{"formula": "AlB2N2P", "sg": "Cm", "xc": "r²SCAN+rVV10", "theoretical maximum gap around the Fermi energy [eV]": 0.872, "theoretical energy separation between the highest filled and lowest empty states [eV]": 0.872}
{"formula": "hexagonal cesium magnesium trichloride", "sg": "P63/mmc", "xc": "HSE", "theoretical maximum gap around the Fermi energy [eV]": 6.607, "theoretical energy separation between the highest filled and lowest empty states [eV]": 6.607, "measured": "band gap 8.5 eV"}
{"formula": "ordered In0.0625Ga0.9375Sb", "sg": "I-43m", "xc": "r²SCANh", "theoretical maximum gap around the Fermi energy [eV]": 0.600, "theoretical energy separation between the highest filled and lowest empty states [eV]": 0.600}
{"formula": "stishovite (silicon dioxide)", "sg": "P42/mnm", "case": "antimony incorporated on the silicon sublattice, 1 of 8 replaced", "xc": "GGA-PBE", "theoretical maximum gap around the Fermi energy [eV]": 2.062, "theoretical energy separation between the highest filled and lowest empty states [eV]": 0.000, "measured": "undoped SiO2 (P42/mnm): optical gap 8.75 eV (single crystal, 290 K, optical absorption threshold)"}